Calculated properties

Task: estimate the rigid-ion Morse (force field) result for Sr2ZrTiO6 (space group I4/m).
Answer: average volume per atom 13.1 Å3/atom

Q: What does DFT-r2SCAN give for the (010) facet of GeCSi6 (space group Cm) (t_film = 5.5 Å) (remark: doubtful: the cells may differ in a second way, such as a distortion that only some of them made, so their differences needn't come from the stated change)?
A: The DOS within ~0.2 eV of EF is 0.230 states/eV per atom.

Task: estimate the DFT-PBE result for the (001) surface of Nb3CN2 (space group Immm) (14.1 Å film).
Answer: WF 3.33 eV

Q: What does DFT-PBEsol give for a substitutional O impurity at the F site (OF) in lead(II) fluoride (space group Immm) (doped with 12.5% oxygen and biaxially strained by +1.6% in the (110) plane)?
A: The net spin magnetisation per cell is 1 Bohr magnetons and the highest spin magnetic moment among all atomic sites is 0.382 Bohr magnetons.

Task: estimate the DFT-PBE result for Hf6ZrN7 (space group C2/m).
Answer: DOS within ~0.4 eV of EF 0.317 states/eV per atom

In the lab, bulk GeO2 (rutile, P42/mnm) shows a band gap of 4.68 eV (10 K, optical absorption).
Q: What does DFT-HSE06 give for the (100) facet of rutile germania (space group P4_2/mnm) (t_film = 4.4 Å)?
A: The calculated smallest valence-to-conduction band gap at the same k-point is 4.452 eV.

Task: estimate the DFT-PBE result for the (11-20) facet of ZrTiCS (space group R3m) (t_film = 8.4 Å).
Answer: WF 3.44 eV

Q: What does DFT (LDA) give for ZnCdGeSiO6 (space group R3)?
A: The calculated electronic band gap is 2.10 eV.